First-principles data

compound; space group; case; method; remark; electron effective mass [m_0]; experimental value
SnGeSi2O8; Pm; +1.5% biaxial strain in the (001) plane, other dimensions held; PBEsol; -; 0.30; -
HgBe₂SeTe₂; I-4m2; -; WC; -; 0.12; -
Ga2PAs; Cm; -1% biaxial strain in the (100) plane; r2SCAN; doubtful; 0.18; -
LuInGa₂O₆; R3; +1.6% biaxial strain in the (0001) plane; PBEsol; -; 0.25; -
MgZn₇O₈; Pm; +0.8% uniaxial strain along [010]; r2SCAN+D3(BJ); -; 0.21; -
WMoTeSe₃; P1; -; optB88-vdW; doubtful; 0.59; -
HfNiSi; F-43m; -3% biaxial strain in the (001) plane; r2SCAN; -; 0.71; -
SrTiO₃; R3m; on the lattice of BaTiO3; PBE; -; 2.55; SrTiO3 (Pm-3m): electron mass 1.8 mₑ (roughly, a density-of-states mass, at light doping, below 9 K, from the electronic specific heat, on Nb-doped single crystals)
La₂TaNbO₈; P2; +1% uniaxial strain along [001], other dimensions held; PBEsol; -; 2.30; -
B1 MgS; -; -; PBE; -; 0.35; -
SnSi₅Ge₆; C2; +3% uniaxial strain along [010], other dimensions held; PBE; doubtful: the gap is so narrow that the bands may be inverted; 0.13; -
HfSnO₄; P2₁/m; -; PBE; -; 0.43; -
YScGaN₃; Imm2; -; PW91; -; 0.36; -
ZnCdIn4Se8; C2; -; PBEsol; -; 0.10; -
Na3AlP2; C2/c; -1.5% biaxial strain in the (001) plane; PBEsol; doubtful: it relaxed to a cell whose proportions differ from the given one's by over 8%; 0.49; -
Te₂PbO₆; P2₁/c; -; PBE; -; 2.67; -
Na₂Li₃F₅; I4/mmm; +1.5% biaxial strain in the (001) plane; PBEsol; -; 0.78; -
ScGaN2; P-4m2; +3% uniaxial strain along [100]; LDA; -; 0.33; -
Ba2BiTaO6; R-3; -; vdW-DF2; -; 0.49; -
La2ScAlO6; R-3; +0.8% biaxial strain in the (0001) plane; SCAN; -; 2.30; -
alpha-CsPbCl₃; -; -; PBE; -; 0.28; -
HfWO₅; Pmm2; +1% biaxial strain in the (001) plane; r2SCAN; -; 0.85; -
Cd₂SeS; P-4m2; -; PBE+D3(BJ); -; 0.09; -
GaAlN2; Pm; +2.4% biaxial strain in the (010) plane, other dimensions held; PBEsol; -; 0.22; -
SiGe₅N₈; Pm; -; TPSS; -; 0.27; -
Ga₃AlO₆; Cm; +2% uniaxial strain along [010]; PBEsol+D3(BJ); -; 0.27; -
K₂TaNbO₆; R3m; at 4 GPa; r2SCAN; -; 0.49; -
Bi₅SbTe₉; -; ultrathin sheet, -0.5% biaxial strain in its plane; r2SCAN+rVV10; -; 0.11; -
CdZn₃O₄; Pm; +3% biaxial strain in the (001) plane; PBE; doubtful: the gap is so narrow that the bands may be inverted; 0.07; -
KScZr₂O₆; Pmm2; at 12 GPa; vdW-DF2; -; 0.95; -
Zn4SeTe3; Pmm2; -; LDA; -; 0.09; -
ScInO₃; R3c; -; PBEsol; doubtful; 0.39; -